First-principles data

We ran DFT (LDA) on Al4HgSb4S (R3m, No. 160) and found that its calculated band gap is 0.24 eV.

We ran vdW-DF on AlGeTe2 (R-3m) and found that its energy of formation is -0.17 eV/atom.

We ran DFT (PBEsol) on TlNaSSe (I2_12_12_1, No. 24) and found that its lowest optical phonon at the zone centre (negative if imaginary) is 47.23 cm⁻¹.

We ran DFT (PBEsol) on YAgSSe (R3m, No. 160) and found that its energy of formation is -1.24 eV/atom.

When Zn2CuGe (P6_3/mmc, No. 194) is calculated with hybrid DFT (HSE06), the density of states within about 0.2 eV of the Fermi level is 0.313 states/eV per atom.

We ran DD-RSH-CAM on SnNa2TeO6 (R3, No. 146) (uniaxially strained by +2% along [0001]) and found that its calculated band gap is 6.61 eV.

When A15 Zr3Au (Pm-3n) is calculated with hybrid DFT (HSE06), the density of states within about 0.2 eV of the Fermi level is 0.734 states/eV per atom.

We ran MACE-MPA-0 (machine-learned potential) on CdTiN2 (R-3m) (remark: without LO-TO splitting) and found that its top optical phonon is 597 cm-1.

When NaICl2 (P6_3/mmc, No. 194) is calculated with PBEsol+D3(BJ), the elastic constant C44 is -4.93 GPa.

We ran PET-MAD-S 1.6+D3(BJ) (machine-learned potential) on CuNa2CsO2 (I4/mmm, No. 139) and found that its lowest optical phonon at the zone centre (negative if imaginary) is 44.09 cm⁻¹.

We ran DFT (LDA) on AlPtMo3Ti3 (R3, No. 146) and found that its calculated band gap is 0.00 eV.

When SnCdCu2SeTe3 (Cm, No. 8) is calculated with DFT (LDA), the energy of formation is -0.19 eV/atom.

When SrCaRuH6 (F-43m) is calculated with DFT (LDA), the static permittivity is 11.5.

When In3Se2S2 (C2/m) is calculated with DFT (r2SCAN), the shortest distance from In to its first shell of neighbours is 2.662 Å and the longest distance from In to its first shell of neighbours is 2.827 Å.

We ran hybrid DFT (HSE06) on Cr2AlY6N3 (C2/m, No. 12) (remark: not the ground state) and found that its net moment is 0.68 μB/atom.

When GaTi2LaC (P4/mmm, No. 123) is calculated with hybrid DFT (HSE06) (remark: doubtful), the volume is 19.3 Å³/atom.

We ran MACE-MPA-0 (machine-learned potential) on Al4CdP4S (R3m, No. 160) and found that its shear modulus (Hill average) is 34.42 GPa, its Young's modulus (Hill average) is 91.02 GPa, its elastic constant C11 is 145.3 GPa, its elastic constant C12 is 60.62 GPa, its elastic constant C13 is 51.02 GPa and its elastic constant C33 is 152.1 GPa.

In experiments on unstrained PbTiO3 (P4mm), the volume is 12.68 Å³/atom (298 K, diffraction). When tetragonal PbTiO3 (P4mm) (-2% uniaxial strain along [100]) is calculated with mBEEF, the volume is 13.9 Å³/atom.

When NbMoS2Se2 (P-6m2, No. 187) is calculated with rVV10, the density is 5.508 g/cm³, the mean distance to the nearest neighbour is 2.536 Å, the lattice constant a is 3.366 Å, the lattice constant c is 12.62 Å and the mean distance from the Nb site to its 6 nearest neighbours is 2.503 Å.

When WTa (Fd-3m, No. 227) is calculated with DFT (r2SCAN), the lattice constant a is 6.456 Å, the density is 18.01 g/cm³ and the mean distance to the nearest neighbour is 2.796 Å.

We ran hybrid DFT (HSE06) on ZnCd3S3Te (Pm, No. 6) ((010) in-plane biaxial strain of -1%) and found that its calculated band gap is 1.80 eV.

We ran LDA (VWN) on TiBiSe2 (P-6m2) and found that its mean Fermi velocity is 3.591 10⁵ m/s, its spin polarisation near the Fermi level is 0.29 % and its largest spin moment on one atom is 0.163 μB.

In experiments on AgAlS2 (P3m1), the volume is 18.14 Å³/atom (diffraction). When AgAlS2 (P63/mmc) is calculated with PET-MAD-S 1.6 (machine-learned potential), the volume is 19.7 Å³/atom.

We ran rVV10 on SiGeS2Se2 (Imma, No. 74) and found that its energy of formation is -0.41 eV/atom.

We ran DFT (r2SCAN) on Cu2NiZrO4 (P2/m) and found that its volume is 12.3 Å³/atom.

When LiRbSO4 (F-43m, No. 216) is calculated with DFT (PBEsol), the lowest optical phonon at the zone centre (negative if imaginary) is -88.92 cm⁻¹.

When CdHg4S5 (I-4m2, No. 119) is calculated with DFT (r2SCAN) (remark: without LO-TO splitting), the top optical phonon is 273 cm-1.

When Co2HfSi2 (I4/mmm) (-2% biaxial strain in the (110) plane) is calculated with HISS, the volume is 12.4 Å³/atom.

When Zn4WTi (P4/mmm, No. 123) is calculated with OFR2, the volume is 14.3 Å³/atom.

When MgSeO4 (I-4, No. 82) is calculated with DFT (PBEsol), the mean electron mass is 0.69 m_e.

When K4SiGeSb4 (I222) is calculated with SevenNet-0 (machine-learned potential), the energy of formation is -0.34 eV/atom.

When AgK2Cs3Sb2 (R-3m, No. 166) ((0001) in-plane biaxial strain of -1.5%) is calculated with DFT (r2SCAN) (remark: without LO-TO splitting), the top optical phonon is 176 cm-1.